Calculated properties

When ZrFe10Si2 [C2/m, no. 12] is calculated with GGA-PBEsol, the lattice constant a is 9.362 Å, the lattice parameter b is 8.045 Å and the c-axis lattice parameter is 4.618 Å. We ran PET-OMat-S (machine-learned potential) on La2FeCoCGe2 [Cm, no. 8] and found that its E_f is -0.59 eV atom⁻¹. When a Cu_In center in silver indium selenide [R-3m, no. 166] (1 out of 7) is calculated with r2SCAN meta-GGA, the lattice constant a is 3.927 Å, the c-axis lattice parameter is 19.76 Å, the average of the 6 shortest interatomic distances from the doping site is 2.638 Å and the change in cell volume per atom is -2.537 %. We ran GGA-PBEsol on the (110) surface of V3W3N4 [P4mm] (4.1 Å film) and found that its workfunction is 3.71 eV. When the (110) surface of La3ScZn4 [P4/mmm] (7.4 Å film) is calculated with r2SCAN meta-GGA, the nearest-neighbor distance averaged over all atoms is 3.030 Å, the slab thickness between the outermost nuclei is 5.202 Å and the shortest interatomic distance d_min is 2.781 Å. We ran DFT-LDA on the CoAg2Cu3 (10-10) surface [P-3m1, no. 164] (9.2 Å thick film) and found that its magnetic moment is 0.26 μB/atom. We ran r2SCAN meta-GGA on the (001) surface of Ta3Al2C [P4132] (3.5 Å film) and found that its surface formation energy is 3.01 J/m^2. We ran r2SCAN meta-GGA on the monoclinic zirconium dioxide (001) surface [P21/c, no. 14] (10.4 Å thick film) and found that its calculated band gap is 4.01 eV. In the lab, bulk ZrO2 (P21/c) shows a band gap of 5.5 eV. When the LaRhNiAl2 (100) surface [P4/nmm, no. 129] (8.5 Å thick film) is calculated with BEEF-vdW, the N(E) within ~0.2 eV of EF is 0.804 states/eV per atom. When a Be_Al center in Pt3Al [Pm-3m, no. 221] (1 out of 8) is calculated with r2SCAN+D3(BJ), the N(E) within ~0.4 eV of EF is 0.594 states/eV per atom. When an Ag_Pt center in MgPt2Ga [P4/mmm, no. 123] (1 out of 16) is calculated with mBEEF, the N(E) within ~0.4 eV of EF is 0.280 states/eV per atom. We ran TM on the Ta3C2 (0001) surface [R-3c, no. 167] (9.9 Å thick film) (remark: doubtful: it includes the strain energy of another functional's geometry) and found that its surface formation energy is 3.89 J/m^2. When a Ga_Pt center in L12-ordered CrPt3 (1 out of 24) is calculated with HISS, the N(E) within ~0.4 eV of EF is 0.420 states/eV per atom, the spin polarisation of the electronic states near the Fermi level is 4.52 %, the total spin magnetic moment of the cell is 30.86 Bohr magnetons and the maximum atom-resolved spin moment is 3.493 Bohr magnetons. We ran DFT-LDA on the ZrMnGe2 (101) surface [P4/nmm, no. 129] (10.4 Å thick film) and found that its calculated band gap is 0.00 eV. We ran HISS on the FrK2NbO4 (100) surface [I-42m, no. 121] (9.7 Å thick film) and found that its calculated Eg^dir is 4.845 eV. When Pb substituting for Al in Ca2Pd4AlGe3 [P-4m2] (1 in 4) is calculated with SOGGA (remark: doubtful: it includes the strain energy of another functional's geometry), the ΔE_sub is 1.20 eV. When a neutral Al_Ag center (next to 5 Ag and 7 Al) in Ag3Al5 [P2/m, no. 10] (32 atoms per supercell) is calculated with HSE06 hybrid DFT, the N(E) within ~0.4 eV of EF is 0.260 states/eV per atom. When a neutral Vac_Rb center (site 1 of 2) in Rb2Po3 [Cc, no. 9] (Rb-rich environment, 30 atoms per supercell) is calculated with r2SCAN meta-GGA, the formation energy is 2.76 eV. We ran r2SCAN meta-GGA on a neutral Mn_Li center in lithium permanganate [Cmcm, no. 63] (48 atoms per supercell) and found that its mean radial shift ⟨Δr⟩ of the defect's first neighbours (negative if inward) is -0.137 Å and its maximum host-atom displacement is 0.147 Å. We ran rMGGAC on a two-dimensional (2D) nanosheet of As2S2Se [P21/c, no. 14] (number of layers: 1) and found that its E_vac − E_CBM is 3.28 eV. When the NbTi5C6 (010) surface [C2/m, no. 12] (13.8 Å thick film) is calculated with r2SCAN+SOC (remark: doubtful: it includes the strain energy of another functional's geometry), the surface formation energy is 3.77 J/m^2. When a neutral Vac_Be center (next to 4 Te) in Be2Zn4SeTe5 [Cm, no. 8] (pure-element reservoirs, 36-atom supercell) is calculated with PET-OMAD-S (machine-learned potential), the formation energy is 1.67 eV. When the CuZn8 (110) surface [I4/mmm, no. 139] (11.4 Å thick film) is calculated with rMS-RPBEl (remark: doubtful), the N(E) within ~0.2 eV of EF is 0.332 states/eV per atom. When MoCu4 [I4/mmm] is calculated with r2SCAN meta-GGA, the atomic volume is 12.3 Å³ per atom. When a vanadium-for-niobium substitution in Ta2NbMoSe8 [P-6m2, no. 187] (1 out of 4) is calculated with r2SCAN meta-GGA (remark: doubtful: it includes the strain energy of another functional's geometry), the ΔE_sub is -0.04 eV. We ran r2SCAN meta-GGA on PdBiSe [P213, no. 198] and found that its lattice constant a is 6.497 Å. Experimentally, it has a = 6.432 Å. We ran DFT-LDA on ZrNiCuAl [P-6m2] and found that its N(E) within ~0.2 eV of EF is 0.638 states/eV per atom. When the Zr4AsN2S (11-20) surface [P-6m2, no. 187] (6.8 Å thick film) is calculated with vdW-DF2 (remark: doubtful: it includes the strain energy of another functional's geometry), the surface formation energy is 1.41 J/m^2. We ran PET-OMat-S (machine-learned potential) on the (110) surface of Fe4Pt5 [I4/mmm] (5.7 Å film) and found that its surface formation energy is 2.29 J/m^2. When Sc4Cu4PO7 [P-3m1, no. 164] (dopants far apart) is calculated with r2SCAN+rVV10, the total spin magnetic moment of the cell is 1.975 Bohr magnetons and the maximum atom-resolved spin moment is 0.235 Bohr magnetons. We ran optPBE-vdW on a neutral Ba_i center in Ba5Ge2Bi [I4/mcm, no. 140] (pure-element reservoirs, 32-atom supercell) (remark: doubtful: it includes the strain energy of another functional's geometry) and found that its formation energy is 1.78 eV. When the FrCuF3 (100) surface [I4/mcm, no. 140] (9.9 Å thick film) is calculated with PET-MAD-S 1.6 (machine-learned potential), the surface formation energy is 0.38 J/m^2.